First-principles data

r²SCAN+D3(BJ) predicts that ordered AlTe0.5Se0.5 in P3m1 has a cell volume per atom of 28 Å^3/atom. LDA gives Li3In in Fm-3m an average DOS within approximately ±0.2 eV of the Fermi level of 0.377 states/eV per atom, a ⟨vF⟩ of 8.734 10⁵ m/s, an isotropic shear modulus μ (Hill approximation) of 20.40 GPa, a VRH-averaged elastic modulus E of 50.51 GPa, a single-crystal elastic constant C11 of 44.16 GPa and a single-crystal elastic constant C12 of 26.06 GPa. PBEsol predicts that MgCdGe2P4 in I-4 has a unit cell dimension a of 5.734 Å, a lattice constant c of 10.71 Å, a D_calc of 3.829 g/cc, an average nearest-neighbor distance of 2.382 Å, a shortest Mg–neighbor distance in the first coordination shell of 2.521 Å and a distance from Mg to its farthest first-shell neighbor of 2.521 Å. PBE+U predicts that EuIr4P4 in P42/nmc has a maximum local spin moment of 6.670 μB. r²SCAN gives Ba4CoRe2O12 in R-3m a maximum local spin moment of 2.730 μB. PET-OMat-S (machine-learned potential) predicts that Pt3NiGe2Si2 in Pm (-2.4% biaxial strain in the (001) plane) has a cell volume per atom of 15 Å^3/atom. GFN1-xTB (tight binding) gives SnPbGe2Si16 in Pm (+4.5% biaxial strain in the (001) plane, other dimensions held) an energy relative to the unstrained structure of 39.53 meV per atom and an average in-plane stress (tensile positive) of 5.152 GPa. PBE predicts that marcasite-type OsP2 in Pnnm (-0.8% uniaxial strain along [010]) has a unit cell dimension a of 5.142 Å, a b of 5.889 Å, a lattice constant c of 2.949 Å, a D_calc of 9.378 g/cc, an average nearest-neighbor distance of 2.282 Å and a shortest Os–neighbor distance in the first coordination shell of 2.349 Å. Experiment gives OsP2 (Pnnm) a = 5.101, b = 5.902, c = 2.918 Å (on the paper's own axes). Experiment gives unstrained OsP2 (orthorhombic, Pnnm) a density of 9.47 g/cm³. rev-vdW-DF2 predicts that manganese phosphorus triselenide in C2/m has a maximum local spin moment of 4.120 μB. As measured, MnPSe3 (R-3) has an ordered moment of 4.67 μB (for Mn, give or take 0.15, at 15 K, by neutron total scattering, on a powder). PBEsol gives La4MnFe3Si4 in P-4m2 (+1.5% biaxial strain in the (110) plane) a (110) out-of-plane strain of -0.558 %. PBEsol gives titanium dioxide in Pnma an energy relative to the Pbca phase of 47.66 meV per atom. CHGNet 0.3.0 (machine-learned potential) predicts that ZnFeNiO4 in Imma (+0.5% biaxial strain in the (100) plane) has an energy relative to the unstrained structure of 0.241 meV per atom and an average in-plane stress (tensile positive) of 0.756 GPa. HSEsol gives a 2D sheet of MnFeSSe (-1.2% uniaxial strain in its plane, at right angles to a shortest lattice vector) (remark: doubtful) a maximum local spin moment of 3.836 μB. PW91 predicts that TiSn3S8 in R-3m has a single-crystal elastic constant C13 of 20.17 GPa, a single-crystal elastic constant C33 of 84.13 GPa, a single-crystal elastic constant C44 of 23.35 GPa, a Poisson's ratio νH in the Hill approximation of 0.245, an isotropic aggregate VP of 4.225 km/s and a vt (polycrystal) of 2.456 km/s. PBEsol gives CdHgSSe in R3m (-1% biaxial strain in the (0001) plane) (remark: without LO-TO splitting) a top zone-centre optical mode of 261 cm-1. PBEsol gives SrTaP2Cl in Ima2 (+2.4% biaxial strain in the (001) plane) an energy relative to the unstrained structure of 9.541 meV per atom and an average in-plane stress (tensile positive) of 2.752 GPa. PBE gives Na3H6TaO7 in R3 a D_calc of 3.469 g/cc, an average nearest-neighbor distance of 1.474 Å, a unit cell dimension a of 8.759 Å, a lattice constant c of 7.954 Å and a ⟨dNN⟩ (Ta site, 4-fold coordination) of 1.876 Å. PBEsol predicts that TiWCo4 in F-43m (remark: doubtful: it includes the strain energy of another functional's geometry) has a formation energy per atom of -0.1 eV per atom. GFN1-xTB (tight binding) gives bct tin in I4/mmm a cell volume per atom of 20 Å^3/atom. As measured, it has a volume of 29.51 Å³/atom (diffraction). PBE gives YIn2AlN4 in I4/mmm (at 2 GPa) a cell volume per atom of 12 Å^3/atom. r²SCAN predicts that Ca4Bi2PN in Amm2 has a formation energy per atom of -0.9 eV per atom. r²SCAN predicts that KAlO2 in Fd-3m has a theoretical energy band gap of 3.7 eV. PBE gives cubic perovskite lanthanum gallate a theoretical Eg (direct) of 3.663 eV. In experiments on LaGaO3 (Pnma), the band gap is 4.4 eV. RPBE gives PbRuO3 in Pm-3m a magnetization M of 0.4 μB/atom.